crystal, space group, system, theory, remark, result, measured
trigonal IrSn, "P-3m1, #164", "zinc substitutional on tin (ZnSn), sublattice concentration 1/18", r²SCAN, -, a-axis lattice constant 3.967 angstrom; lattice constant c 5.644 angstrom; average nearest-neighbor distance at the 6-coordinate dopant site 2.630 angstrom; change in average atomic volume -0.938 %, -
tetragonal Zn2Ga, "I4/mmm, #139", "neutral vacancy on the zinc sublattice (VZn), simulation box of 27 atoms", r²SCAN, doubtful, density of states N(E) averaged over approximately EF ± 0.4 eV 0.252 states/eV per atom, -
monoclinic HfSbSe4, "C2/m, #12", "neutral antisite antimony on the hafnium sublattice (SbHf), simulation box of 36 atoms", r²SCAN+D3(BJ), -, average outward movement of the atoms coordinating the defect site 0.057 angstrom; maximum atomic displacement in the host lattice 0.074 angstrom, -
tetragonal Ti2Pt9Ge, "P4/mmm, #123", "gold substitutional on platinum (AuPt) (site 1 of 4), sublattice concentration 1/18", GGA-PBEsol, -, ΔE_sub 0.83 eV, -
monoclinic ordered Li2SiSe2.5S0.5, "Cm, #8", -, GGA-PBEsol, -, average high-frequency dielectric constant 5.211; static refractive index n(0) averaged over directions 2.283, -
orthorhombic ordered GaP0.4As0.2Sb0.4, "Imm2, #44", -, HSE, -, theoretical smallest direct gap 0.921 eV, -
monoclinic LaAsP, "P21/c, #14", "germanium substitutional on arsenic (GeAs), x_Ge = 12.5%", N12, -, theoretical electronic gap between occupied and empty levels 0.000 eV, -
tetragonal SrCa2Ga2(100) surface, "I4/mmm, #139", film thickness 7.3 Å, r²SCAN, -, theoretical electronic band gap 0.00 eV, -
tetragonal Cs4PtO4(100) surface, "I4/m, #87", film thickness 8.5 Å, rVV10, doubtful: it includes the strain energy of another functional's geometry, surface energy 0.53 J/m², -
orthorhombic Ca2Cu3Zn, "Fmmm, #69", "lanthanum substitutional on calcium (LaCa) (next to 10 Cu and 2 Zn), sublattice concentration 1/12", r²SCAN, -, a-axis lattice constant 7.884 angstrom; b 8.412 angstrom; lattice constant c 14.58 angstrom; average nearest-neighbor distance at the 12-coordinate dopant site 3.141 angstrom; change in average atomic volume 0.834 %, -
orthorhombic Au3SbBi2(100) surface, "Cmcm, #63", film thickness 13.6 Å, r²SCAN, -, density of states N(E) averaged over approximately EF ± 0.2 eV 0.403 states/eV per atom, -
ZrTiO4, P21, "(001) surface, 5.1 Å film", HSE, -, theoretical smallest direct gap 4.235 eV, "bulk ZrTiO4 (alloy, Pbcn): band gap = 3.65 eV (diffuse reflectance at room temperature)"
rhombohedral Hf6InN, "R-3, #148", -, HSE, -, density of states N(E) averaged over approximately EF ± 0.2 eV 0.565 states/eV per atom, -
Mg4MnSTe4, I-4, "(100) surface, 4.9 Å film", r²SCAN, -, electron affinity 3.98 eV, -
monoclinic ordered In1.5Ga0.5NAs(010) surface, "Cm, #8", film thickness 9.6 Å, HSE, -, E_vac − E_VBM 5.36 eV, -
tetragonal Sr2SnO4 (strontium orthostannate), "P42/ncm, #138", "sulfur substitutional on oxygen (SO) (site 2 of 3), sublattice concentration 1/16", r²SCAN, -, a-axis lattice constant 5.989 angstrom; lattice constant c 12.29 angstrom; average nearest-neighbor distance at the 2-coordinate dopant site 2.399 angstrom; change in average atomic volume 5.736 %, -